Rb2ZnSnTe4 in C2/c by r2SCAN+rVV10 -> calculated density 4.67 g/cm^3, energy relative to competing phases 22 meV per atom, cohesive energy per atom 2.86 eV/atom
monoclinic zirconia by r2SCAN+rVV10 -> calculated E_g 4.16 eV; vs experiment: band gap = 5.5 eV
ordered Mg0.75Zn0.25O in Cm, #8 by DFT-HSE06 -> calculated minimum vertical gap between the valence and conduction bands 4.35 eV
RaAg in Cmcm, #63, (150) facet by DFT-r2SCAN -> surface formation energy 0.38 J/m^2
Mg3Al8Si3P14 in P1, #1 by DFT-PBEsol -> volume per atom 20.6 Å^3/atom
K2Na9LiAl2As6 in P1 by DFT-HSE06 -> calculated minimum vertical gap between the valence and conduction bands 1.44 eV
ordered BiSbTe0.5Se2.5S in Cm, #8 by r2SCAN+rVV10 -> E_form -0.28 eV/atom
ZrTeSe2 in P21/m, #11 by r2SCAN+rVV10 -> shear modulus μ 23 GPa, modulus of elasticity in tension 58 GPa